WC gives K2CdSiTe4 (I-42m) (+3.6% shear strain between [110] and [001]) a theoretical bandgap energy of 0.91 eV.
DFT-r2SCAN predicts that In3AlP4 (I-42m) (-0.8% biaxial strain in the (100) plane) has a unit-cell edge length c of 11.48 angstrom, a D_calc of 4.265 g/cm3, an average nearest-neighbor distance ⟨dNN⟩ of 2.439 angstrom, a shortest center-to-vertex distance in the In coordination polyhedron of 2.541 angstrom, a longest In–X distance (X = first-shell neighbor) of 2.559 angstrom and a strain component in the direction normal to (100) of 0.841 %.
PET-MAD-S 1.6 (machine-learned potential) predicts that Cs3H2F (No. 164) has a bulk modulus of 13 GPa.
revTPSS predicts that NbV4Ge (Cmmm) (remark: doubtful: it includes the strain energy of another functional's geometry) has a formation energy per atom of -0.18 eV atom⁻¹.
HSE06@PBE gives alpha-Li2O (+1.5% uniaxial strain along [111]) a theoretical bandgap energy of 6.63 eV. Measurements on unstrained Li2O (Fm-3m) find a band gap of 8.0 eV.
DFT-r2SCAN predicts that Ba2AuCu (Amm2) has a λep of 0.385 and an electronic mean free path at room temperature of 5.539 nm.
DFT-HSE06 predicts that Nb2Ga (No. 139) has a density of states within about 0.2 eV of the Fermi energy of 0.722 states/eV per atom and a ⟨vF⟩ of 3.090 10⁵ m/s.
DFT-r2SCAN gives In3Ga2AlSb6 (No. 21) a theoretical Eg^dir of 0.310 eV.
DFT-r2SCAN gives Sr3MgAg2 (P4/mmm) a density of states within about 0.4 eV of the Fermi energy of 0.763 states/eV per atom and a maximum phonon frequency at Γ (simulation cell) of 167.1 cm^-1.
DFT-PBEsol gives Sc2S (No. 194) a ρ(300 K) of 76.1 μΩ cm.
MACE-MPA-0 (machine-learned potential) predicts that In2GaAs3 (P3m1) (remark: without LO-TO splitting) has an ω_max(Γ) of 240 cm^-1.
r2SCAN+rVV10 predicts that HfTe2 (No. 139) has a wavenumber of the lowest-lying optical phonon at the Brillouin zone centre (negative if imaginary) of -176.8 cm^-1.
mBEEF predicts that Ni4BP (No. 123) has a formation energy per atom of -0.31 eV atom⁻¹.
PET-OMAD-S (machine-learned potential) gives Mg3Hf5Zr (No. 8) an average volume per atom of 22.1 A^3/atom.
rigid-ion Morse (force field) predicts that scheelite-type ZrGeO4 (at 15 GPa) has a wavenumber of the lowest-lying optical phonon at the Brillouin zone centre (negative if imaginary) of 174.1 cm^-1.
HSE06+D3(BJ) predicts that TaWV2S8 (No. 25) has a density of states within about 0.4 eV of the Fermi energy of 0.102 states/eV per atom, a degree of spin polarisation around EF of -6.96 % and a maximum local spin moment of 1.364 μB.
TM predicts that CsK2Cu3As2 (No. 166) has an energy of mixing ΔE_mix (reference states: K3Cu3As2 and Cs3Cu3As2, both in space group R-3m) of -22.67 meV/atom.
DFT-HSE06 predicts that Ag2ZnGeSeS3 (Cm) has a theoretical bandgap energy of 1.42 eV.
optB88-vdW predicts that Pb2BO3Br (No. 150) has a harmonic mean of the directional hole effective masses of 1.087 mₑ.
mBEEF predicts that Cs2SrCdBr6 (No. 225) has a formation energy per atom of -1.93 eV atom⁻¹.
DFT-PBEsol predicts that SrTiGe (No. 129) (on the lattice of SrMnGe) has a total magnetic moment per atom of 0.23 μB/atom.
DFT-HSE06 predicts that MgCd4Se2Te3 (R3m) (at 6 GPa) has a cell length a of 4.345 angstrom, a unit-cell edge length c of 53.22 angstrom, a D_calc of 5.810 g/cm3, an average nearest-neighbor distance ⟨dNN⟩ of 2.638 angstrom, a shortest center-to-vertex distance in the Se coordination polyhedron of 2.571 angstrom and a longest Se–X distance (X = first-shell neighbor) of 2.613 angstrom.
PBEsol+D3(BJ) gives Ca3S2Te (P-3m1) a wavenumber of the lowest-lying optical phonon at the Brillouin zone centre (negative if imaginary) of 103.3 cm^-1.
B3PW91 gives KLuO2 (No. 194) a theoretical Eg^dir of 5.681 eV.